{"compound": "AlGa5P6", "space_group": "P31m", "method": "WC", "remark": "doubtful: it includes the strain energy of another functional's geometry", "mixing energy relative to GaP and AlP in the P63mc structure [meV/atom]": 1.343}
{"compound": "rutile SnO2(001) slab", "space_group": "P42/mnm", "system": "d_slab = 6.4 Å", "method": "HSE06@PBE", "calculated Eg [eV]": 2.45, "lab value": "bulk SnO2 (rutile, P42/mnm): band gap 3.8 eV (powder, UV-vis-NIR diffuse reflectance)"}
{"compound": "double perovskite Sr2ZnMoO6", "space_group": "I4/m", "system": "neutral strontium vacancy (VSr), 30-atom supercell", "method": "PBE", "calculated largest energy gap near the Fermi level [eV]": 2.316, "calculated highest occupied to lowest unoccupied eigenvalue gap [eV]": 0.000, "lab value": "undoped Sr2ZnMoO6 (I4/m): band gap 2.7 eV (powder, diffuse reflectance)"}
{"compound": "ordered Mg0.5Zn0.5O", "space_group": "Pmc21", "method": "LDA", "calculated Eg [eV]": 2.13, "lab value": "Mg0.5Zn0.5O (alloy): band gap 4.5 eV (film, metastable solid solution)"}
{"compound": "AuCu2Sn(010) slab", "space_group": "Cmcm", "system": "d_slab = 9.6 Å", "method": "PBEsol", "remark": "doubtful", "average DOS within approximately ±0.2 eV of the Fermi level [states/eV per atom]": 0.370}
{"compound": "ordered Ga1.5Al0.5O3", "space_group": "R3", "system": "substitutional cadmium impurity at the aluminum site (CdAl), substituted fraction x = 1/4", "method": "PBE", "cell length a [Å]": 5.059, "unit-cell parameter c [Å]": 13.67, "average nearest-neighbor distance at the 6-coordinate dopant site [Å]": 2.217, "volume change per atom [%]": 3.604}
{"compound": "Si2CGe", "space_group": "P3m1", "system": "substitutional gallium impurity at the silicon site (GaSi) (next to 1 Ge and 3 Si), dopant: Ga, 12.5%", "method": "PBE", "average DOS within approximately ±0.4 eV of the Fermi level [states/eV per atom]": 0.170}
{"compound": "wurtzite ZnS", "space_group": "P63mc", "method": "HSEsol", "calculated Eg [eV]": 3.18, "lab value": "band gap 3.91 eV (2H, 2 K, gap at Gamma)"}
{"compound": "ZrSiN2O", "space_group": "Cm", "method": "PBEsol", "V/N [Å^3/atom]": 14.2}
{"compound": "CdTiCl6", "space_group": "C2", "method": "LDA", "softest optical mode frequency at q = 0 (negative if unstable) [cm⁻¹]": 26.92}
{"compound": "MoPt2-type VPt2(001) slab", "space_group": "Immm", "system": "d_slab = 16.9 Å", "method": "LDA", "calculated Eg [eV]": 0.00}
{"compound": "PbSb2O6", "space_group": "P-31m", "method": "GW (G0W0@PBE)", "calculated Eg [eV]": 3.54, "lab value": "optical gap 3.54 eV (taking the edge as indirect, at an unstated temperature, by diffuse reflectance, on a powder)"}
{"compound": "PbSiCTe", "system": "neutral lead vacancy (VPb) in a sheet, 36-atom supercell", "method": "HSE06", "remark": "doubtful: the step to a band edge, which was taken from another method's bands, may not hold here", "CBM depth below vacuum [eV]": 3.40}
{"compound": "TiSiC2", "space_group": "P3m1", "system": "neutral titanium antisite on the silicon site (TiSi), 36-atom supercell, elemental reference states", "method": "PBEsol", "defect formation energy [eV]": -0.51}
{"compound": "NaLiCoAlO4", "space_group": "Cm", "method": "PBE", "mixing energy relative to Na2CoAlO4 and Li2CoAlO4 in the C2/m structure [meV/atom]": 23.45}
{"compound": "ZnHgSTe", "space_group": "P3m1", "method": "PET-OMat-S (machine-learned potential)", "V/N [Å^3/atom]": 28.2}